First-principles data

With DFT (PBE), we obtain for HfSiO4 (C2/m) (remark: doubtful: it includes the strain energy of another functional's geometry) a formation energy from the elements of -3.0 eV atom⁻¹. Measurements on HfSiO4 (I41/amd) find a formation enthalpy of -2050 kJ/mol (powder, 298 K, drop solution calorimetry).